| compound | symmetry | system | theory | remark | ionization potential [eV] | measured |
|---|---|---|---|---|---|---|
| ordered GaTe0.5S0.5 | C2/m | two-dimensional (2D) nanosheet, thickness 1 layer | PBEsol+D3(BJ) | - | 5.55 | - |
| SbAlTe3 | P-1 | (100) surface, 8.1 Å film | HSE06 | - | 5.72 | - |
| GeSbSe | C2/m | sheet, 1 layer | HSE06+D3 | - | 4.99 | - |
| Y2CrMnO6 | P21/c | (010) surface, 8.5 Å film | HSE06 | not the ground state | 5.86 | - |
| CuHgSI | Pna21 | (100) surface plane, 10.6 Å thick | SCAN+rVV10 | - | 5.31 | - |
| antimony(III) sulfide | - | neutral S vacancy (VS) (site 2 of 3) in a sheet, 30 atoms per supercell | SOGGA | - | 4.67 | - |
| Rb4OBr2 | I4/mmm | (001) surface plane, 8.5 Å thick | LAK | - | 2.45 | - |
| AsP | - | two-dimensional (2D) nanosheet | r2SCAN+D3(BJ) | - | 6.02 | - |
| RbHgBr3 | C2/m | (110) surface plane, 8.3 Å thick | rSCAN | - | 7.02 | - |
| RbTiSe2 | - | (001) film, about 8 Å thick (on the ordered crystal's own axes), with S for the outermost Se | r²SCAN | - | 4.08 | - |
| KAg3Te2 | C2/m | (110) surface plane, 4.3 Å thick | PBEsol | - | 4.59 | - |
| K2MnH6 | Fm-3m | (110) surface plane, 11.4 Å thick | LDA | - | 5.86 | - |
| BiAlTe3 | P21/m | (001) surface, 21.4 Å film | HSE06 | - | 4.40 | - |
| 3R-ScCuO2 | - | (11-20) surface plane, 6.4 Å thick | vdW-DF3-opt2 | - | 4.83 | - |
| BaCuSeF | P4/nmm | (100) surface plane, 4.2 Å thick | vdW-DF2 | - | 4.08 | BaCuSeF (P4/nmm): ionisation energy 5.17 eV (film, XPS/UPS) |
| Li2SrSnSe4 | I-42m | (100) surface plane, 3.5 Å thick | HISS+SOC | - | 6.76 | - |
| yttrium orthotantalate | Pmn21 | (110) surface plane, 9.7 Å thick | r2SCAN+SOC | doubtful: the cells may differ in a second way, such as a distortion that only some of them made, so their differences needn't come from the stated change | 5.94 | - |
| HfTiSnS6 | Cm | sheet, 2 layers | rVV10 | doubtful | 6.60 | - |
| ordered Si1.5Ge0.5C | Pmn21 | (100) surface plane, 9.3 Å thick | LDA | - | 5.02 | - |
| lithium metaaluminate | I41/amd | (110) surface plane, 9.6 Å thick | SCAN+rVV10 | - | 6.00 | - |
| potassium tantalum oxide | R-3 | (11-20) surface plane, 10.9 Å thick | MS0 | - | 6.52 | - |
| Hf3PtS8 | - | neutral Pt-on-Hf antisite (PtHf) (site 1 of 2) in a sheet, 36 atoms per supercell | optPBE-vdW | - | 6.48 | - |
| lithium orthoantimonate | P2/c | (010) surface plane, 12.2 Å thick | LDA | - | 6.20 | - |
| Rb2CuAuCl6 | I4/mmm | (100) surface plane, 14.0 Å thick | N12-SX | - | 6.34 | - |
| Li2TlAsI6 | - | thin (11-20)-oriented layer, slab thickness of about 11 Å, indexed in the ordered cell, I atoms nearest the surface replaced with Br | LDA | doubtful: a label or description may not fit the structure that was computed | 6.37 | - |
| GaSe2 | P-1 | two-dimensional (2D) nanosheet, 2L | LDA | - | 4.81 | - |
| ordered W0.2Mo0.8Se2 | Cm | two-dimensional (2D) nanosheet, thickness 1 layer | HSE06+D3(BJ) | - | 5.68 | - |
| MgBe2Zn2S5 | R3m | (11-20) surface plane, 7.3 Å thick | HSE06 | - | 6.91 | - |
| MgZnSSe | P63mc | (10-10) surface, 10.4 Å film | AM05 | - | 5.72 | - |
| K2CaSn2S4 | C2/m | (010) surface, 8.1 Å film | HSE06 | - | 4.84 | - |
| Y4N2Te3 | C2/m | (010) surface, 6.1 Å film | HSEsol | - | 4.29 | - |
| Mn2SbVO6 | P21/c | (010) surface plane, 5.4 Å thick | PBEsol | not the ground state | 5.23 | - |